RuPtCuAl3 intermetallic in Pmmm | PBEsol | a 2.861 Å | lattice constant b 4.127 Å | cell parameter along the c axis 8.087 Å | density 7.662 g cm⁻³ | average distance from each atom to its closest neighbor 2.473 Å
gallium aluminum indium phosphide (Ga6AlInP8) in Pm | PBE | shortest bond length from In to its first coordination sphere 2.505 Å | maximum first-shell In–neighbour separation r_max 2.541 Å
Ba2TiZrO6 in P4/mmm, -2% uniaxial strain along [100] | LAK | calculated Eg^dir 2.905 eV
CoNiSi4 in R-3m | r2SCAN | density of electronic states g(E) within roughly 0.4 eV on either side of the Fermi level 0.188 states/eV per atom
scandium aluminum nitride (ScAl2N3) in Cm, +2.4% strain along [100], no Poisson relaxation | PBE | energy difference ΔE with respect to the unstrained lattice 5.205 meV per atom | σ_uniaxial (tensile > 0) 5.965 GPa
BiBa4AsSb2O12 in I4/mmm, +2% strain along [001], no Poisson relaxation | PBEsol | average distance from each atom to its closest neighbor 2.191 Å | shortest bond length from Ba to its first coordination sphere 2.958 Å | maximum first-shell Ba–neighbour separation r_max 3.042 Å
CsCl-type RuSi in Pm-3m | PBEsol | formation energy per atom -0.69 eV per atom [experiment: RuSi (phase not stated): formation enthalpy -67 kJ/mol (298 K)]
MgZrTa2O8 in Cm, +3% biaxial strain in the (001) plane | PBE (remark: doubtful) | hole effective mass (harmonic mean over directions) 1.317 m_e | energy difference ΔE with respect to the unstrained lattice 20.17 meV per atom
MoSeTe in P-3m1, -3.6% biaxial strain in the (0001) plane | PBE+D3(BJ) | energy difference ΔE with respect to the unstrained lattice 36.40 meV per atom | average in-plane stress (tensile positive) -7.774 GPa
A15 V3Si in Pm-3n, at 12 GPa | BLYP | cell volume per atom 12.8 Å3/atom [experiment: V3Si (Pm-3n) at ambient pressure: volume 13.03 Å³/atom (diffraction)]
D023 Al3Zr in I4/mmm | MACE-MPA-0 (machine-learned potential) | formation energy per atom -0.48 eV per atom [experiment: formation enthalpy -206.4 kJ/mol (D023 tetragonal (tI16), 298 K, solution calorimetry in liquid Al)]
Ca4PdO6 in R-3c, -3.6% biaxial strain in the (0001) plane | HSE06@PBE | calculated Eg^dir 3.554 eV
In3GaTe2Se2 in C2, -1.6% uniaxial strain along [001] | r2SCAN | energy difference ΔE with respect to the unstrained lattice 1.228 meV per atom | σ_uniaxial (tensile > 0) -0.784 GPa
Hg3Cd intermetallic in P6_3/mmc | PBEsol | density of electronic states g(E) within roughly 0.2 eV on either side of the Fermi level 0.270 states/eV per atom
wurtzite CdSe, under biaxial strain of -0.8% in the (11-20) plane | PBEsol | lowest Γ-point phonon frequency excluding acoustic modes (imaginary reported as negative) 28.75 1/cm
epsilon-GaSe | HSE06 | calculated Eg 1.67 eV [experiment: band gap 2.01 eV (hexagonal layered, 300 K, photoluminescence)]